First-principles data

Task: estimate the DFT-r2SCAN result for ZrCuSiAs in P4/nmm.
Answer: a-axis length 3.651 Å, c lattice constant 9.715 Å, crystal density 6.612 g cm⁻³, average distance from each atom to its closest neighbor 2.588 Å, minimum distance from Cu to its nearest neighbors 2.501 Å and distance from copper to the furthest atom in its first coordination sphere 2.581 Å
In experiments on it, a = 3.674, c = 9.571 Å.

Task: estimate the DFT-PBE result for ordered Ga<sub>0.8</sub>Al<sub>0.2</sub>Sb in I-4.
Answer: a-axis length 9.832 Å, c lattice constant 6.217 Å, crystal density 5.055 g cm⁻³ and average distance from each atom to its closest neighbor 2.691 Å

Q: What does PBE+U give for Rb2Mn3GeF12 in R-3m?
A: The a-axis length is 7.549 Å and the c lattice constant is 19.14 Å.

Task: estimate the DFT-PBEsol result for YScInN<sub>3</sub> in Imm2 (-1.6% (001) biaxial strain).
Answer: a-axis length 3.252 Å, lattice constant b 4.611 Å, c lattice constant 9.908 Å, crystal density 6.500 g cm⁻³, average distance from each atom to its closest neighbor 2.267 Å and minimum distance from Y to its nearest neighbors 2.310 Å